Computed values

formula & space group & case & measured & theory & result \\
\hline
In4AlSb5 & Cm & - & - & PBEsol+D3 & calculated band gap 0.00 eV \\
trigonal Ni2In3 & P-3m1, No. 164 & - & formation enthalpy = -104 kJ/mol (at 298 K) & SevenNet-l3i5 (machine-learned potential) & energy of formation -0.17 eV/atom \\
rhombohedral NaTiO2 & R3m, No. 160 & Ti-site Co (Co_Ti), 1 of 7 replaced & - & r²SCAN & density of states within about 0.4 eV of the Fermi level 0.206 states/eV per atom; spin polarisation near the Fermi level 82.13 %; net spin moment of the cell 6 μB; largest spin moment on one atom 2.012 μB \\
CaBe2Ge2 & P4/nmm & Hf substituting for Ca, 1 in 8 & - & GGA-PBEsol & density of states within about 0.4 eV of the Fermi level 0.179 states/eV per atom \\